First-principles data

Y4Ru3Pd (P4/mmm) was studied in PET-OMat-S (machine-learned potential), where its minimum optical phonon frequency ω_min at the Γ point (imaginary modes negative) equals 91.22 cm-1.

Within DFT-PBEsol, ZnCd3Te3Se (R3m) is found to have a conduction-band effective mass of 0.06 m_0.

YAg2Al (Fm-3m) was studied in WC, where its average volume per atom equals 19.2 Å^3/atom.

hexagonal TiPdAl (P6_3/mmc) (+2% (0001) biaxial strain) was studied in DFT-r2SCAN, where its average volume per atom equals 15.5 Å^3/atom.

Within MS-PBEl, trigonal NbSi3C4 (P3m1) is found to have a density of states N(E) averaged over approximately E_F ± 0.2 eV of 0.309 states/eV per atom.

Within DFT-HSE06, hexagonal Sn2PbTe3 (P6_322) is found to have a density of states N(E) averaged over approximately E_F ± 0.4 eV of 0.117 states/eV per atom and a frequency of the highest optical mode at Γ in the computed cell of 125.4 cm-1.

tetragonal FePdPt2 (P4/mmm) (-1.5% axial strain in the [110] direction) was studied in DFT-r2SCAN, where its magnetic moment per atom equals 1.15 Bohr magnetons per atom.

Within TM, trigonal KSnSb (P3m1) is found to have an average volume per atom of 35.5 Å^3/atom. In the lab, KSnSb (P63mc) shows a volume of 35.89 Å³/atom (diffraction).